crystal & space group & method & result & lab value \\
\hline
Zr₆Zn₂₃As & #225 & r²SCAN & unscreened intraband plasma energy 2.28 eV; lowest plasmon energy 14.67 eV; solar absorptance of an opaque sample 43 %; T_vis of a 10 nm film 21 %; average interband dielectric loss factor ε″ over the 800–2500 nm band 44 & - \\
Y2CuAu & Amm2 & r²SCAN & shear modulus 15.1 GPa; Young modulus 42.5 GPa; Poisson ratio 0.41; crystallographic density Dx 7.98 g/cm^3; bulk modulus B 79.3 GPa; universal elastic anisotropy index 8.9 & - \\
TiFe₄Au & #216 & r²SCAN & average Ti Bader charge 1.40 e; average Fe Bader charge -0.10 e; average Au Bader charge -1.01 e & - \\
Ca₂Zn₆Sn & #164 & r²SCAN & main component Vzz of the EFG tensor at Ca -0.20 ×10²¹ V/m²; calcium electric field gradient (EFG) asymmetry parameter 0.00; magnitude of CQ(Ca) 0.201 MHz; highest nuclear quadrupole resonance frequency of calcium 0.043 MHz; main component Vzz of the EFG tensor at Zn -2.31 ×10²¹ V/m²; zinc electric field gradient (EFG) asymmetry parameter 0.63 & - \\
cubic Laves phase ZrCo₂ & - & r²SCAN & interband contribution to ε2 at 3 eV 20; interband contribution to ε2 at 5 eV 8.5 & - \\
Na₄ScPa₃Te₈ & #166 & r2SCAN+rVV10 & main component Vzz of the EFG tensor at Sc -0.60 ×10²¹ V/m²; scandium electric field gradient (EFG) asymmetry parameter 0.00; magnitude of CQ(Sc) 3.17 MHz; highest nuclear quadrupole resonance frequency of scandium 0.680 MHz & - \\
Ag₂AuAl & #129 & r²SCAN & wavelength of the dip in R(λ) 630 nm; dip reflectance 72 % & - \\
moschelite (mercurous iodide) & - & r2SCAN+rVV10 & cell volume per atom 35 A^3/atom & volume = 34.92 Å³/atom (150 K, diffraction) \\
Na₄Ce₃ThS₈ & #166 & r²SCAN & μ_0M_s 0.11 T; spin polarization at the Fermi level 78 % & - \\
Na₂CoAgH₆ & #164 & r²SCAN & formation energy from the elements -0.2 eV per atom & - \\
Ti₂Nb₅Rh & #55 & r²SCAN & DOS at EF 1.19 per eV per atom & - \\
LaPd₂BiSb & #129 & r²SCAN & magnitude of CQ(Bi) 394 MHz; highest nuclear quadrupole resonance frequency of bismuth 65.7 MHz; main component Vzz of the EFG tensor at Sb 0.46 ×10²¹ V/m²; antimony electric field gradient (EFG) asymmetry parameter 0.00; magnitude of CQ(Sb) 6.00 MHz; highest nuclear quadrupole resonance frequency of antimony 1.80 MHz & - \\
VMn₅Ga₂ & #139 & r²SCAN & DOS at EF 0.48 per eV per atom & - \\
Tl4Pa3SbO12 & Im-3m & r2SCAN shifted to the HSE06 gap & static index of refraction (electronic only) 2.30; clamped-ion dielectric permittivity ε(∞) 5.29; refractive index n (λ = 589 nm) 2.39; Abbe no. 19; photon energy hν at the 1 per micron onset of direct absorption 3.65 eV; theoretical absorption onset relative to the band gap 0.11 eV & - \\
YRhPtSi₂ & #119 & r²SCAN & maximum ρλ over the transport axes 21.4 ×10⁻¹⁶ Ω m² & - \\
BaPdZn₂ & #63 & r²SCAN & interband contribution to ε2 at 3 eV 7.5; interband contribution to ε2 at 5 eV 3.3 & - \\